FeCoPd4Ni10 in C2/m
functional: EAM (force field)
volume: 12.3 Å3/atom

Nb3W4Mo in P4/mmm, uniaxial [110] strain of -3%
functional: SCAN+rVV10
remark: doubtful
refractive index at 589 nm: 3.300

Mo3Mn2 in P4/mmm
functional: r2SCAN
remark: doubtful
mean density of states in a window of roughly ±0.2 eV centred on E_F: 0.951 states/eV per atom
spin polarization near the Fermi level: 42.03 %
largest on-site spin moment: 2.921 μB

lithium selenide in Pn-3m
functional: AM05
hole effective mass (harmonic mean over directions): 3.687 m0

HfPt2S2Se4 in P3m1, pressure: 1 GPa
functional: HSE12s
calculated E_g (direct): 1.459 eV

Sc2PdSi2 in C2/m, uniaxial [001] strain of +2.4%
functional: PET-OMAD-S (machine-learned potential)
energy difference ΔE with respect to the unstrained lattice: 4.327 meV atom⁻¹
stress along the uniaxial loading direction (positive for tension): 3.354 GPa

ordered Hf0.25Zr0.75S0.75Se1.25 in Cm, pressure: 4 GPa
functional: r2SCAN+D3(BJ)
volume: 22.3 Å3/atom

Ag5Al2 in I4/mmm, pressure: 2.5 GPa
functional: rSCAN
reflectance at 589 nm: 67.20 %
refractive index at 589 nm: 1.708
absorption index k at 589 nm: 3.674
refractive index at 193 nm: 1.004
absorption index k at 193 nm: 1.300

MgGeO3 in Pbca, -2.25% biaxial strain in the (001) plane
functional: LDA
hole effective mass (harmonic mean over directions): 6.261 m0

barium yttrium tantalate in P4/mmm
functional: MACE-MPA-0 (machine-learned potential)
G_VRH: 70.15 GPa
Young's modulus (Voigt–Reuss–Hill average): 177.6 GPa
C11: 253.2 GPa
C12: 75.98 GPa
C13: 62.56 GPa
C33: 232.6 GPa

Ba2AlAgO4 in P4/mmm
functional: r2SCAN
volume: 15.7 Å3/atom

Mo2Co3Si4 in Imm2
functional: r2SCAN
ΔH_f: -0.29 eV per atom

PdF2-type cobalt fluoride, FM configuration
functional: r2SCAN-L
volume: 10.4 Å3/atom
measured: CoF2 (P42/mnm): volume = 11.69 Å³/atom (diffraction)

WMo2Ni2 in I4mm, uniaxial [001] strain of -2.4%
functional: r2SCAN
a: 3.149 angstrom
lattice parameter c: 13.60 angstrom
density ρ: 12.14 g/cm3
average nearest-neighbor distance: 2.513 angstrom
distance from nickel to the closest atom in its first coordination shell: 2.464 angstrom
maximum first-shell bond length around nickel: 3.149 angstrom

MoFe5 in P-62m
functional: EAM (force field)
C11: 76.65 GPa
C12: 222.6 GPa
C13: 51.93 GPa
C33: 202.0 GPa
C44: 15.31 GPa

neptunium trichloride in P6_3/m
functional: HSE06+SOC
magnetization M: 0.92 Bohr magnetons per atom